DFT results

| crystal | symmetry | case | functional | remark | result | experiment |
|---|---|---|---|---|---|---|
| cubic ScIn₃N₄ | Pm-3m | -2.4% uniaxial strain along [111] | DFT (PBE) | without LO-TO splitting | highest zone-center phonon 485 cm-1 | - |
| orthorhombic RuB₄ | Pnnm | +2.4% uniaxial strain along [100] | PET-OMAD-S (machine-learned potential) | - | energy relative to the unstrained cell 3.278 meV/atom; uniaxial stress, positive in tension 4.893 GPa | - |
| clinopyroxene MgGeO₃ | - | - | DFT-LDA | - | theoretical smallest direct gap 2.554 eV | MgGeO3 (Pbca): optical gap = 5.68 eV (polycrystal, 295 K, diffuse reflectance) |
| Nb2CN | Cmmm | Cmmm order | PET-OMAD-S (machine-learned potential) | - | formation energy -0.93 eV/atom | - |
| tetragonal Ga₅NSb₄ | P4/mmm | - | DFT-LDA | - | volume 20.9 Å³/atom | - |
| orthorhombic DyHf₂Zr | Pmm2 | - | DFT (PBEsol) | - | theoretical band gap 0.00 eV | - |
| orthorhombic TiSi₂O₆ | C222 | - | DFT (PBE) | - | hole mass (harmonic mean over directions) 2.126 m_e | - |
| rock-salt LiH | - | - | DFT (PBE) | - | static dielectric constant 14.8 | static permittivity = 12.9 (298 K, lithium-7 isotope) |
| wurtzite AlN | P63mc | - | SevenNet-0+D3(BJ) (machine-learned potential) | - | volume 10.4 Å³/atom | volume = 10.43 Å³/atom (diffraction) |
| trigonal Ti₃Nb₃Al₂C₄ | P3m1 | - | DFT (PBE) | doubtful: it includes the strain energy of another functional's geometry | formation energy -0.73 eV/atom | - |
| tetragonal BaNi₂GeSi | I4mm | - | DFT (PBE) | - | theoretical band gap 0.00 eV | - |
| tetragonal InAl₂PAs₂ | I-4m2 | at 1 GPa | r2SCAN meta-GGA | - | volume 23.4 Å³/atom | - |
| orthorhombic ZnGeN2 | Pna21 | -3% biaxial strain in the (001) plane | DFT (PBEsol) | doubtful | energy relative to the unstrained cell 28.05 meV/atom | - |
| TaRuN2 | P3m1 | at 10 GPa | r2SCAN meta-GGA | - | volume 10.3 Å³/atom | - |
| Ca3AsSb | Pmm2 | - | LAK | - | electron effective mass 0.79 m_e | - |
| tetragonal LuTaO₄ | P-4m2 | - | rSCAN | - | formation energy -3.34 eV/atom | - |
| hexagonal Ta₄V₂C₃N₃ | P-62m | - | SevenNet-l3i5 (machine-learned potential) | - | lowest optical phonon at the zone centre (negative if imaginary) 118.0 cm⁻¹ | - |
| tetragonal Al₄PAs₃ | P-4m2 | - | PET-MAD-S 1.6 (machine-learned potential) | - | lowest optical phonon at the zone centre (negative if imaginary) 87.05 cm⁻¹ | - |
| monoclinic Ti₂VCN₂ | C2/m | -1% biaxial strain in the (100) plane | DFT (PBEsol) | - | density of states within about 0.4 eV of the Fermi level 0.427 states/eV per atom; energy relative to the unstrained cell 3.490 meV/atom; mean in-plane stress, positive in tension -6.152 GPa | - |
| hexagonal WMoSe₂Te₂ | P-6m2 | - | r2SCAN+D3(BJ) | - | formation energy -0.43 eV/atom | - |
| InAs | - | +2% biaxial strain in the (001) plane, other dimensions held | PET-OMat-S (machine-learned potential) | without LO-TO splitting | highest zone-center phonon 188 cm-1 | unstrained InAs (F-43m): highest zone-centre phonon = 217 cm⁻¹ (at room temperature, by Raman scattering) |
| rhombohedral Bi | R-3m | - | PW91 | doubtful: the k-mesh, or the interpolation on it, may be too coarse | density of states within about 0.2 eV of the Fermi level 0.054 states/eV per atom | - |
| trigonal Ti₃Ta₃C₄Si₂ | P3m1 | -1.6% biaxial strain in the (0001) plane | PET-OMat-S (machine-learned potential) | - | volume 12.3 Å³/atom | - |
| trigonal Ge₂As₂Te₅ | P-3m1 | at 0.5 GPa | rev-vdW-DF2 | doubtful: the gap is so narrow that the bands may be inverted | electron effective mass 0.08 m_e | - |